DFT results

Within DFT-r2SCAN, Sr5Ni2Sb (I4/mcm) is found to have a ρ_calc of 4.34 g/cc, an energy above the lowest-energy combination of other phases of 100 meV atom⁻¹, an E_coh per atom of 2.93 eV atom⁻¹ and a D(EF) of 0.67 per eV per atom.
MgV₂Mo₂S₈ (Imm2) was studied in DFT-r2SCAN, where its TDDFT absorption depth at 30.4 nm equals 50.3 nm, its TDDFT absorption depth at 58.4 nm equals 10.7 nm, its R(30.4 nm) from TDDFT equals 0.10 % and its R(58.4 nm) from TDDFT equals 20.9 %.
Within DFT-r2SCAN, La3Lu2Ga3O12 (Ia-3d) is found to have a bulk modulus of 145 GPa.
Within isotropic Eliashberg theory in r2SCAN, TiAl3-type HfGa₃ is found to have an isotropic Eliashberg Tc (r2SCAN) of 0.0 K.
PtAs (P2₁/c) was studied in DFT-r2SCAN, where its atomic volume equals 18 Å³/atom.
Within DFT-r2SCAN, SbTeCl (P3m1) is found to have a bulk modulus of 18 GPa.
ZrZn₂Ge₂ (Cmcm) was studied in r2SCAN+rVV10, where its atomic volume equals 16 Å³/atom.
Ag₄Hg₃Sn₂Se₉ (P1) was studied in HSE06 with spin-orbit coupling where it matters, at 300 K, where its m*_DOS,e (HSE06) equals 0.16 mₑ.
MgRhSn₂ (P4₂/mnm) was studied in DFT-r2SCAN, where its total magnetic moment per atom equals 0.0 μB/atom.
Within r2SCAN+rVV10, Cd₂SnGeP₄ (I4̄) is found to have a ρ_calc of 4.73 g/cc, an energy above the lowest-energy combination of other phases of 4 meV atom⁻¹ and an E_coh per atom of 3.20 eV atom⁻¹.
Ni₃₄Ti₃O₄₀ (I4/mmm) was studied in r2SCAN+U, where its maximum on-site magnetic moment equals 1.67 μB, its magnetisation μ0M equals 0.00 T and its E(lowest non-FM order) − E(FM) equals -101 meV per magnetic atom.
ScNiAl2 (Cmcm) was studied in phonons alone in r2SCAN, at 300 K, where its electronic mean free path ℓ at room temperature from r²SCAN, with any spin–orbit coupling correction included equals 10.1 nm and its resistivity due to phonon scattering at room temperature, calculated with the r2SCAN functional and any correction for spin-orbit interaction equals 17.08 uOhm cm.
ErGeH (Cmcm) was studied in r2SCAN+rVV10 (remark: without scattering by electrons; metallic, and in good metals electrons carry most of the heat; the lattice part leaves out scattering by electrons, so may be too high), where its lattice thermal conductivity along the a axis at room temperature from the Boltzmann transport equation with r2SCAN equals 9.16 W/m-K, its component of the lattice thermal conductivity tensor along b at room temperature (DFT-r2SCAN, BTE) equals 4.84 W/m-K, its κL,c(300 K) from DFT (r2SCAN) + phonon BTE equals 11.38 W/m-K, its isotope-pure κph at room temperature, averaged over directions (BTE, r2SCAN) equals 8.83 W/m-K and its phonon thermal conductivity κph in the direction where it is highest, from the Boltzmann equation with r2SCAN at room temperature equals 11.38 W/m-K.
Cu2MgSnTe4 (I-42m) was studied in DFT-r2SCAN, where its phonon thermal conductivity κph in the direction where it is highest, from the Boltzmann equation with r2SCAN at room temperature equals 6.43 W/m-K and its r2SCAN isotope effect P = (κ_pure − κ_nat)/κ_nat on the lattice thermal conductivity at room temperature equals 1.7 %.
zircon (ZrSiO₄) was studied in DFT-HSE06, where its low-frequency dielectric constant equals 12. Experimentally, it has a static permittivity of 12 (tetragonal).
wurtzite cadmium sulfide (P6₃mc) was studied in AMSET without the carriers' screening of phonons (r2SCAN's bands fitted to HSE06's, with spin-orbit coupling), where its polar optical phonon (POP) fraction of intrinsic hole scattering at 600 K equals 94 %, its p-type power factor anisotropy at 600 K (AMSET, best-axis peak over worst-axis value at the same doping) equals 1.1, its p-type PF_max (AMSET, best axis, 600 K) equals 13.2 μW/(cm K²), its p-type conductivity at p = 10¹⁹ cm⁻³ and 600 K (AMSET) equals 8 S/cm and its hole drift mobility μ computed using AMSET at a carrier density of 10¹⁹ cm⁻³ and 600 K equals 5 cm² V⁻¹ s⁻¹.
SrAlSiN3 (Cc) was studied in DFT-r2SCAN, where its bulk modulus equals 172 GPa.
Tb₃Mn₂Co₇ (R3̄m) was studied in DFT-r2SCAN (remark: 4f moments left out), where its maximum on-site magnetic moment equals 3.38 μB, its magnetisation μ0M equals 0.99 T, its absolute DOS spin polarization at EF equals 56 % and its E(lowest non-FM order) − E(FM) equals 59 meV per magnetic atom.
The (100) face of DyTiFe₅Co₆ (Imm2) was studied in DFT-r2SCAN, where its γ_surf equals 2.3 J/m².
P₄Se₅ (P2₁) was studied in DD-RSH-CAM with spin-orbit coupling, where its calculated electronic band gap equals 2.6 eV.
Within DFT-r2SCAN, Pr₄Re₆O₁₉ (I23) is found to have an atomic volume of 13 Å³/atom.
Within DFT-r2SCAN, VIrBe4 (F-43m) is found to have an atomic volume of 10 Å³/atom.
The (001) face of Zn₂Sn₂Sb₃P (C2) was studied in DFT-r2SCAN, where its γ_surf equals 0.5 J/m².
tin disulfide (SnS₂) (Fd3̄m) was studied in Boltzmann equation in r2SCAN, where its ratio of coherence conductivity κc to total lattice thermal conductivity κL at room temperature (BTE with the r2SCAN functional) equals 4.89 %, its ratio of largest to smallest principal lattice thermal conductivity at room temperature from the phonon Boltzmann equation at the r²SCAN level equals 1.00, its smallest principal value of the lattice thermal conductivity tensor at room temperature from the Boltzmann transport equation with r²SCAN equals 6.53 W/m-K, its average relative linewidth ⟨Γ/ω⟩ at room temperature from the r2SCAN phonon Boltzmann equation equals 1.93 % and its directionally averaged lattice thermal conductivity κL at room temperature from the r2SCAN phonon BTE equals 6.53 W/m-K. In the lab, SnS2 (P-3m1) shows a thermal conductivity of 3.45 W/(m K) (nanostructure, 16 nm, in the basal plane, 295 K, microfabricated thermoelectric measurement platform).
Nd₃N₂ (P3̄m1) was studied in DFT-r2SCAN, where its ρ_calc equals 7.11 g/cc, its energy above the lowest-energy combination of other phases equals 10 meV atom⁻¹ and its D(EF) equals 0.44 per eV per atom.
Cd₃Te₂S (Cmc2₁) was studied in DFT-HSE06, where its calculated direct gap Eg^dir equals 1.75 eV.
The (001) face of Tl₂Cu₂SnTe₄ (Ibam) was studied in DFT-r2SCAN, where its WF equals 3.6 eV.
Within r2SCAN+rVV10, CuIn₅Se₄S₄ (P4̄2m) is found to have a maximum acousto-optic figure of merit M2 for longitudinal waves of 18.99 10⁻¹⁵ s³/kg, a largest Brillouin scattering figure of merit n⁷p²/ρv of 520 10⁻⁹ m² s/kg, a pressure derivative of the average refractive index (dn/dP) of 12.18 10⁻³ per GPa and a largest stress-optical coefficient of 29.88 per TPa.
Th₃SnC (Cmcm) was studied in DFT-r2SCAN, where its modulus of rigidity equals 38 GPa and its Young's modulus equals 100 GPa.
Within DFT-r2SCAN, the (101) surface of ZrNbSi (Pnma) is found to have a γ_surf of 2.2 J/m².
The (112) face of Pt₄Cu₃Ge (I4/mmm) was studied in DFT-r2SCAN, where its γ_surf equals 1.7 J/m².
MgZnTeS (P3m1) was studied in r2SCAN+rVV10, where its formation energy from the elements equals -1.0 eV atom⁻¹.